K2SbNbO6 (space group Pm), +3% shear strain between [100] and [010]
functional: PBEsol
remark: doubtful: it relaxed to a cell whose proportions differ from the given one's by over 8%
computed minimum direct band gap: 1.515 eV

Sn3Se5S, sheet, +1% biaxial strain in its plane
functional: HSE06@PBE
computed minimum direct band gap: 1.908 eV

Rb2TaNbO6 (space group Pmm2)
functional: PBE0@PBE
computed minimum direct band gap: 5.511 eV

InSbSTe2, sheet
functional: HSE06@PBE
computed minimum direct band gap: 1.015 eV

SnCO4 (space group Cc), +2% biaxial strain in the (001) plane, other dimensions held
functional: PBE
computed minimum direct band gap: 2.556 eV

Cd2I3Cl (space group R-3m), +1.6% biaxial strain in the (0001) plane
functional: HSE06@PBE
computed minimum direct band gap: 2.720 eV

LaInO3 (space group Pm-3m)
functional: HSE06@PBE
computed minimum direct band gap: 5.047 eV

K2SnCl6 (potassium chlorostannate) (space group P21/c, no. 14)
functional: PBEsol
computed minimum direct band gap: 2.860 eV

Ta3VO10 (space group Pm), -0.75% biaxial strain in the (100) plane
functional: r2SCANh
computed minimum direct band gap: 2.866 eV

CuAu-ordered Ga0.5Al0.5N, (110) biaxial strain, ε∥ = -1.5%, ε⊥ = 0
functional: GW (G0W0@PBE)
computed minimum direct band gap: 4.070 eV

FH3HgMg (space group Amm2, no. 38)
functional: PBE
computed minimum direct band gap: 0.623 eV

Li8PbO6 (octalithium plumbate) (space group R-3, no. 148)
functional: TPSS
computed minimum direct band gap: 2.837 eV

Cs2ZnBr4 (caesium tetrabromozincate) (space group Pnma, no. 62), uniaxially strained by +1% along [010]
functional: HSE06@PBE
computed minimum direct band gap: 5.100 eV

hexagonal zinc telluride (space group P63mc, no. 186)
functional: PW91
computed minimum direct band gap: 1.084 eV
experiment: ZnTe (P63mc): band gap 2.3 eV (nanostructure, micro-photoluminescence of single nanowires at room temperature)

MoN8WZn6 (space group Pm, no. 6), biaxial ε∥ = +1.5%, (010) plane
functional: HSE06@PBE
computed minimum direct band gap: 3.925 eV

ScAlO3 (scandium orthoaluminate) (space group R32, no. 155), biaxial ε∥ = +0.75%, (10-10) plane
functional: HSE06
remark: doubtful: the step to a band edge, which was taken from another method's bands, may not hold here
computed minimum direct band gap: 6.415 eV